DFT results

Measurements on CsPbClBr2 (alloy, Pnma) at ambient pressure find a band gap of 2.59 eV.
Task: estimate the TPSS result for CsPbClBr<sub>2</sub> [P4/mmm, no. 123] (P = 1 GPa).
Answer: theoretical band gap 1.77 eV

Q: What does PET-MAD-S 1.6 (machine-learned potential) give for SnZnSeTe [P3m1]?
A: The elastic constant C11 is 52.09 GPa, the elastic constant C12 is 22.75 GPa, the elastic constant C13 is 19.05 GPa, the elastic constant C33 is 38.81 GPa and the elastic constant C44 is -3.37 GPa.

Q: What does GLLB-SC give for CsPbBr<sub>3</sub> [I4/mcm, no. 140]?
A: The theoretical smallest direct gap is 3.415 eV.

Task: estimate the PBEsol result for Fe<sub>5</sub>Co<sub>3</sub>Pt<sub>2</sub> [P4/mmm, no. 123] (biaxially strained by -2% in the (001) plane).
Answer: net moment 1.93 μB/atom

Experimentally, Fe3Pt (Pm-3m) has an ordered moment of 2.7 μB (for Fe).
Q: What does r2SCAN+rVV10 give for L12 Fe<sub>3</sub>Pt?
A: The density of states within about 0.2 eV of the Fermi level is 0.966 states/eV per atom, the spin polarisation near the Fermi level is -74.73 % and the largest spin moment on one atom is 3.060 μB.

Q: What does PET-OMat-S (machine-learned potential) give for WTiN [Pmn2<sub>1</sub>, no. 31] (remark: without LO-TO splitting)?
A: The top optical phonon is 632 cm-1.

Q: What does TPSS give for ZrPCl [P-4m2, no. 115] (P = 0.5 GPa)?
A: The hole mass (harmonic mean over directions) is 0.815 m_e.

Q: What does PBE give for Co<sub>3</sub>Ni<sub>11</sub>As<sub>4</sub>P<sub>3</sub> [P-6, no. 174]?
A: The volume is 12.0 Å³/atom.

As measured, Si (Fd-3m) has a longitudinal speed of sound of 9 km/s (anisotropic), a transverse speed of sound of 5.84 km/s and a Debye temperature of 630 K. As measured, Si (cubic, Fd-3m) has a Poisson's ratio of 0.28 and a Knoop hardness of 1150 kgf/mm² (298 K).
Q: What does Tersoff (force field) give for hexagonal diamond Si [P63/mmc]?
A: The elastic constant C44 is 45.39 GPa, the Poisson's ratio (Hill average) is 0.274, the Vickers hardness (empirical estimate) is 7.847 GPa, the longitudinal speed of sound in a polycrystal is 8.472 km/s, the transverse speed of sound in a polycrystal is 4.725 km/s and the elastic Debye temperature is 576.7 K.

Q: What does rev-vdW-DF2 give for ReSTe [R3m] (+1% biaxial strain in the (0001) plane)?
A: The theoretical band gap is 0.00 eV.

Measurements on SnO2 (P42/mnm) find an electron mass of 0.3 m_e (density-of-states).
Task: estimate the r2SCAN result for SnO<sub>2</sub> [P6<sub>2</sub>22, no. 180].
Answer: mean electron mass 0.37 m_e

Q: What does PBE+D3(BJ) give for W<sub>2</sub>SeTe<sub>3</sub> [P-3m1, no. 164] (P = 2 GPa)?
A: The theoretical band gap is 0.47 eV.

Q: What does GW (G0W0 from PBE) give for InAlSb<sub>2</sub> [R3m, no. 160] (uniaxial strain ∥ [0001]: -2%)?
A: The theoretical smallest direct gap is 0.846 eV.

Q: What does MACE-MPA-0 (machine-learned potential) give for GdMn<sub>2</sub>Sb<sub>2</sub> [P-3m1, no. 164]?
A: The lowest optical phonon at the zone centre (negative if imaginary) is 67.07 cm⁻¹.

Task: estimate the PBE result for SnC [Cm, no. 8].
Answer: volume 18.5 Å³/atom

Q: What does HSE06@PBE give for SrSnZr<sub>2</sub>O<sub>6</sub> [P4/mmm, no. 123]?
A: The theoretical band gap is 4.20 eV.